Calculated properties

We ran r²SCAN+D3(BJ) on CsLiGa2S4 (I-4, No. 82) (remark: doubtful: it includes the strain energy of another functional's geometry) and found that its enthalpy of formation is -1.1 eV atom⁻¹.
When Hf4AgN2S (P-6m2, No. 187) is calculated with DFT-r2SCAN, the enthalpy of formation is -1.3 eV atom⁻¹.
We ran r²SCAN+SOC on Ti3InB4 (Pmmm, No. 47) and found that its enthalpy of formation is -0.8 eV atom⁻¹.
We ran BEEF-vdW on Ta3VC4 (Pm-3m, No. 221) and found that its enthalpy of formation is -0.6 eV atom⁻¹.
When Ca2MoInN (P4/mmm, No. 123) is calculated with DFT-HSE06, the enthalpy of formation is -0.3 eV atom⁻¹.
We ran PET-MAD-S 1.6 (machine-learned potential) on MgTiAu2 (P63/mmc, No. 194) and found that its enthalpy of formation is -0.4 eV atom⁻¹.
When CaIrGe2 (R-3m, No. 166) is calculated with MACE-MPA-0 (machine-learned potential), the enthalpy of formation is -0.5 eV atom⁻¹.
We ran RPA@r²SCAN on zinc diarsenide (P-3m1, No. 164) (remark: doubtful: it includes the strain energy of another functional's geometry) and found that its enthalpy of formation is 0.1 eV atom⁻¹. In the lab, ZnAs2 (P21/c) shows a formation enthalpy of -73.61 kJ/mol, or -0.2543 eV/atom (emf of a molten-salt cell).